First-principles data

With HSE06@PBE, we obtain for CdSnMoO6 (11-20) (#149) (5.3 Å film) an ionisation energy of 8.80 eV.
Calculations on zinc-blende hafnium carbide (1 1 0) (#216) (7.1 Å film) with HSE06 yield an ionisation energy of 3.74 eV.
With HSE06@PBE, we obtain for a two-dimensional crystal of PbGeS3 (#14) (2 layers) an ionisation energy of 6.42 eV.
Calculations on Al2BN3 (1 0 0) (#36) (8.9 Å film) with PBE yield an ionisation energy of 4.90 eV.
Calculations on a sheet of GaGeTe (R-3m) (2 layers) with LDA yield an ionisation energy of 4.81 eV.
Calculations on the (11-20) surface of delafossite CuInO2 (R-3m) (5.0 Å film) with r2SCAN yield an ionisation energy of 4.60 eV.
When CdSe (P63mc) is measured, the ionisation energy is 6.6 eV (photoemission threshold). Calculations on the (10-10) surface of cadmoselite (cadmium selenide) (11.2 Å film) with PBE yield an ionisation energy of 5.65 eV.
With LAK, we obtain for the (001) surface of rock-salt YN (Fm-3m) (14.6 Å film) an ionisation energy of 3.47 eV.